Calculated properties

formula & symmetry & case & measured & functional & remark & result \\
\hline
GeWS2Te2 & P3m1 & - & - & rev-vdW-DF2 & - & mass per unit volume 7.056 g cm⁻³; mean nearest-neighbor separation 2.660 Å; cell parameter a 3.447 Å; c lattice constant 13.17 Å; mean bond length between the Ge site and its 12 nearest neighbours 3.153 Å \\
tetragonal elemental bismuth (Bi) & P4/nmm & - & Bi (native bismuth, R-3m): density = 9.8 g/cm³ & GGA-PBE & - & mass per unit volume 9.867 g cm⁻³; mean nearest-neighbor separation 3.267 Å; cell parameter a 4.640 Å; c lattice constant 3.267 Å; shortest Bi nearest-neighbor distance 3.267 Å \\
trigonal PtSSe & P-3m1 & 12% unlike-species pairs, P-3m1 ordering & - & PBE+D3(BJ) & - & mass per unit volume 9.187 g cm⁻³; mean nearest-neighbor separation 2.461 Å; cell parameter a 3.673 Å; c lattice constant 18.94 Å \\
tetragonal hafnium titanium nitride Hf4TiN5 & I4/mmm & - & - & r²SCAN & - & mass per unit volume 12.36 g cm⁻³; mean nearest-neighbor separation 2.202 Å; cell parameter a 3.156 Å; c lattice constant 22.45 Å; mean bond length between the Ti site and its 6 nearest neighbours 2.229 Å \\
orthorhombic CSi5 & Imm2 & - & - & GGA-PBE & - & mass per unit volume 2.552 g cm⁻³; mean nearest-neighbor separation 2.071 Å; cell parameter a 3.569 Å; length of lattice vector b 10.86 Å; c lattice constant 5.117 Å; mean bond length between the C site and its 4 nearest neighbours 1.982 Å \\
rhombohedral lead tin germanide PbSnGe2 & R3m & - & - & GGA-PBE & - & mass per unit volume 6.171 g cm⁻³; mean nearest-neighbor separation 2.717 Å; cell parameter a 4.474 Å; c lattice constant 21.95 Å; mean bond length between the Sn site and its 4 nearest neighbours 2.716 Å \\
CuAu-I-type MnPd & - & - & a = 2.877, c = 3.585 Å (diffraction) & GGA-PBE & not the ground state & mass per unit volume 8.826 g cm⁻³; mean nearest-neighbor separation 2.711 Å; cell parameter a 2.992 Å; c lattice constant 3.391 Å; mean bond length between the Mn site and its 12 nearest neighbours 2.805 Å \\
ZrTiTa4Si12 & P2 & - & - & r²SCAN & - & mass per unit volume 7.544 g cm⁻³; mean nearest-neighbor separation 2.563 Å; cell parameter a 4.796 Å; length of lattice vector b 6.613 Å; c lattice constant 8.327 Å; β (conventional cell) 90.09 ° \\